r2SCAN meta-GGA gives Pt9AuSn2 (space group P4/mmm) (+1% biaxial strain in the (001) plane) a volume of 16 Å³/atom. r2SCAN meta-GGA predicts that Cd2In3MgSc6 (space group C2/m, No. 12) has a volume of 22 Å³/atom. SevenNet-l3i5 (machine-learned potential) gives Cr2MoN2Nb (space group P4mm, No. 99) (-1% (001) biaxial strain) a volume of 11 Å³/atom. MACE-MPA-0 (machine-learned potential) predicts that NiSSi (space group Pca21, No. 29) has a volume of 15 Å³/atom. SevenNet-l3i5 (machine-learned potential) predicts that ErTl3 (space group Pm-3m, No. 221) (remark: not the ground state) has a volume of 27 Å³/atom. Measurements on ErTl3 (Pm-3m) find a volume of 25.32 Å³/atom (diffraction). MACE-MPA-0 (machine-learned potential) gives CoPtSi2 (space group P21, No. 4) a volume of 13 Å³/atom. GGA-PBEsol gives AlC2Cr2Ti (space group P63/mmc, No. 194) a volume of 11 Å³/atom. PET-OMat-S (machine-learned potential) predicts that CuSbSr (space group P63/mmc, No. 194) has a volume of 26 Å³/atom. r2SCAN+D3(BJ) gives C9H8BrNO (space group P-1) (at 8 GPa) a volume of 8 Å³/atom. In experiments on C9H8BrNO (P-1) at ambient pressure, the volume is 10.67 Å³/atom (298 K, diffraction). MACE-MPA-0 (machine-learned potential) predicts that Nd2MnReSn2 (space group P-4m2) (at 3 GPa) has a volume of 23 Å³/atom. r2SCAN meta-GGA predicts that AlSb (space group R-3m) (at 4 GPa) has a volume of 21 Å³/atom. Measurements on AlSb (F-43m) at ambient pressure find a volume of 28.86 Å³/atom (diffraction). r2SCAN meta-GGA gives Au4Ca2GaGe3 (space group P-4m2, No. 115) a volume of 20 Å³/atom.